DFT results

1. chalcopyrite ZnGeP2 [I-42d]: optB86b-vdW calculated smallest direct gap 1.154 eV; vs measured: smallest direct gap 2.37 eV (chalcopyrite, 298 K)
2. tetragonal Zr4TaC5 [I4/mmm]: SevenNet-l3i5 (machine-learned potential) (remark: without LO-TO splitting) highest zone-center phonon frequency 588 cm-1
3. In5GaTe4Se2, 2D sheet: SCAN (remark: doubtful: it includes the strain energy of another functional's geometry) formation energy -0.4 eV/atom
4. orthorhombic SrMgF4 (0 1 0) [Cmc21], t_film = 7.4 Å: DFT (PBE) mean distance to the nearest neighbour 2.063 Å, distance between the film's outermost nuclei 5.799 Å, shortest distance between two atoms 1.950 Å
5. monoclinic AgAu4In5 [Pm]: r2SCAN meta-GGA mean distance from Ag to its 10 nearest neighbours 3.014 Å, mean distance from Au to its 10 nearest neighbours 2.993 Å
6. monoclinic GaAlNP (0 1 0) [Cm], t_film = 5.2 Å: DFT (PBEsol) surface energy 1.0 J/m2
7. monoclinic Zr6Co4GeSi5 [Cm], substitutional vanadium impurity at the zirconium site (site 5 of 6), with 16.7% vanadium: MS2 density of states within about 0.4 eV of the Fermi level 0.665 states/eV per atom
8. marcasite-type OsP2 [Pnnm]: HSE06 hybrid DFT calculated band gap 1.4 eV; vs measured: optical gap 1.2 eV (at 300 K, by optical reflectance, on a polycrystal)
9. monoclinic ZrTi3N4 (0 1 0) [C2/m], t_film = 6.1 Å: r²SCAN+D3(BJ) work function 3.0 eV
10. hexagonal TiTaSi2 [P-6m2]: DFT (PBEsol) lattice constant a 2.907 Å, lattice constant c 8.265 Å, density 7.823 g/cm³, mean distance to the nearest neighbour 2.648 Å, shortest distance between two atoms 2.633 Å
11. hexagonal CrMo3C2N2 (11-20) [P-6m2], t_film = 4.2 Å: DFT (PBEsol) (remark: doubtful) surface energy 3.1 J/m2
12. monoclinic Mg3ZnSSeTe2 [Pm]: PET-OMat-S (machine-learned potential) bulk modulus 42 GPa
13. cubic Nb6SnPb [Pm-3]: DFT (PBE) (remark: doubtful) density of states within about 0.4 eV of the Fermi level 1.067 states/eV per atom
14. Ti2SiGe [Pmmm]: DFT (PBEsol) lattice constant a 3.624 Å, lattice constant b 3.769 Å, lattice constant c 4.350 Å
15. hexagonal Fe3Sn (0001) [P63/mmc], t_film = 6.4 Å: DFT (PBEsol) mean distance to the nearest neighbour 2.485 Å, distance between the film's outermost nuclei 4.823 Å, shortest distance between two atoms 2.386 Å
16. orthorhombic AlGaP2 (0 0 1) [Pmmn], t_film = 14.4 Å: DFT (PBEsol) surface energy 0.7 J/m2